Task: estimate the PET-MAD-S 1.6 (machine-learned potential) result for hexagonal ZrTaN2 (P-6m2).
Answer: bulk modulus 235 GPa

Task: estimate the LAK result for Cu2ZnSnS4 (I-42m) (-0.8% uniaxial strain along [001]).
Answer: theoretical band gap 0.63 eV

Task: estimate the r2SCAN result for tetragonal Na2Re2AsP (P4mm) (+1.5% biaxial strain parallel to (001)).
Answer: density of states within about 0.2 eV of the Fermi level 0.481 states/eV per atom

Q: What does PBEsol give for rock-salt LuBi (Fm-3m) (+1.6% uniaxial strain along [111])?
A: The volume is 29.0 Å³ per atom.

Q: What does HSE03 give for monoclinic Sb2SeTe2 (C2/m) (+1.5% biaxial strain parallel to (001))?
A: The theoretical smallest direct gap is 0.236 eV.
Measurements on unstrained Sb2SeTe2 (alloy, R-3m) find a band gap of 0.38 eV (4.2 K, infrared transmission).

Task: estimate the B3PW91 result for hexagonal BN.
Answer: theoretical band gap 5.19 eV
Experiment gives it a band gap of 6.4 eV (hexagonal, approximate).

Q: What does LDA give for orthorhombic V2S5 (Cmmm) (Cmmm symmetry prior to relaxation)?
A: The density of states within about 0.2 eV of the Fermi level is 0.587 states/eV per atom, the spin polarisation near the Fermi level is 13.24 % and the largest spin moment on one atom is 0.542 μB.

Q: What does PBE give for Sb4Bi3Br3 (C2/m)?
A: The density of states within about 0.2 eV of the Fermi level is 0.541 states/eV per atom.

Q: What does r2SCAN give for hexagonal ordered PdSe0.5Te0.5 (P-6m2) (+2% biaxial strain parallel to (0001))?
A: The density of states within about 0.2 eV of the Fermi level is 0.553 states/eV per atom.

Q: What does PBEsol give for ScInGa2O6 (P3m1) (+1% biaxial strain in the (0001) plane)?
A: The volume is 11.7 Å³ per atom.

Task: estimate the r2SCAN+D3(BJ) result for GaS (R-3m).
Answer: volume 21.7 Å³ per atom
When GaS (P63/mmc) is measured, the volume is 21.57 Å³/atom (diffraction).

Task: estimate the PBEsol result for La2IrAuSi2 (Imm2) (+3% uniaxial strain along [100]).
Answer: longest distance from Au to its first shell of neighbours 2.488 Å and mean transverse strain -0.904 %

Task: estimate the PBE result for monoclinic FeCoNi (P2/m) (-0.8% [001] uniaxial strain).
Answer: net magnetic moment 1.63 μB per atom
In experiments on unstrained Fe0.3333Co0.3333Ni0.3333 (alloy, Fm-3m), the saturation moment per atom is 1.7 μB (5 K, SQUID magnetometry).

Q: What does MACE-MPA-0 (machine-learned potential) give for tetragonal RuCoAl2 (P4/mmm) (under +4.5% shear between [110] and [001])?
A: The energy relative to the unstrained cell is 9.438 meV/atom and the shear stress is 5.327 GPa.

Task: estimate the optB86b-vdW result for a sheet of Sn3PbO4.
Answer: theoretical band gap 2.66 eV

Q: What does PBE give for trigonal Co2NiSi6 (P-3m1) (-2.4% [0001] uniaxial strain)?
A: The mean transverse strain is 0.641 %.

Task: estimate the PBE result for AgCuIn2Se4 (Ama2).
Answer: volume 27.3 Å³ per atom

Task: estimate the LDA result for Al5P2As3 (R3m).
Answer: volume 21.4 Å³ per atom

Q: What does PET-OMat-S+D3(BJ) (machine-learned potential) give for monoclinic CdZnP2S6 (C2) (-1% biaxial strain parallel to (001))?
A: The energy relative to the unstrained cell is 1.799 meV/atom and the mean in-plane stress, positive in tension is -1.421 GPa.

Task: estimate the PBE+D3(BJ) result for trigonal ordered AlSe0.75S0.25 (P3m1) (remark: without LO-TO splitting).
Answer: highest zone-center phonon frequency 470 cm⁻¹

Q: What does PBE give for orthorhombic BiSeCl (Pnma) (at 3 GPa) (remark: doubtful: the cell's symmetry or starting geometry may have kept it from a lower structure)?
A: The theoretical smallest direct gap is 1.807 eV.

Q: What does r2SCAN give for a sheet of BiSbTe3 (remark: doubtful)?
A: The ionization potential is 5.36 eV.

Task: estimate the LAK result for orthorhombic LuTaO4 (Cmmm).
Answer: formation energy -3.52 eV per atom

Task: estimate the r2SCAN result for tetragonal Sr2ZrMnO6 (P4/mmm) (remark: not the ground state; doubtful: it includes the strain energy of another functional's geometry).
Answer: formation energy -3.07 eV per atom

Task: estimate the PET-OMat-S (machine-learned potential) result for cryolite-type Na3YCl6.
Answer: formation energy -2.18 eV per atom

Task: estimate the r2SCAN+SOC result for orthorhombic BiSbO4 (Cmmm) (-1.6% biaxial strain parallel to (001)).
Answer: mean electron effective mass 0.38 electron masses

Q: What does PBE+D3(BJ) give for hexagonal La2O3 (P-3m1) (+2% uniaxial strain along [0001], other dimensions held)?
A: The theoretical band gap is 3.83 eV.
Experimentally, unstrained La2O3 (P-3m1) has a band gap of 6.0 eV (approximate).

Task: estimate the PBE result for Ag3Cl2Br (P-6m2) (remark: doubtful).
Answer: mean electronic relative permittivity 5.221

Task: estimate the PET-OMat-S (machine-learned potential) result for orthorhombic Na4Fe3ZnAs4 (Pmm2) (+0.5% [100] uniaxial strain).
Answer: volume 18.9 Å³ per atom

Q: What does PBE give for cubic MnZn3 (Pm-3m)?
A: The density of states within about 0.2 eV of the Fermi level is 0.499 states/eV per atom, the mean Fermi velocity is 4.383 10⁵ m/s, the spin polarisation near the Fermi level is 5.11 % and the largest spin moment on one atom is 2.137 μB.
Measurements on MnZn3 (α) find an ordered moment of 2.5 μB (for Mn, neutron diffraction).

Q: What does PBEsol give for hexagonal InGaO3 (P6_3/mmc) (under uniaxial strain of +3% in the [0001] direction, other dimensions fixed)?
A: The theoretical band gap is 1.28 eV.
When unstrained InGaO3 (β-Ga2O3 type, C2/m) is measured, the band gap is 3.3 eV (approximate).

Q: What does PBEsol give for Co2Cu (P-3m1) (+2% biaxial strain in the (0001) plane)?
A: The lattice constant a is 2.515 Å, the lattice constant c is 6.033 Å, the density is 9.117 g/cm³, the mean distance to the nearest neighbour is 2.427 Å, the shortest distance from Cu to its first shell of neighbours is 2.515 Å and the longest distance from Cu to its first shell of neighbours is 2.530 Å.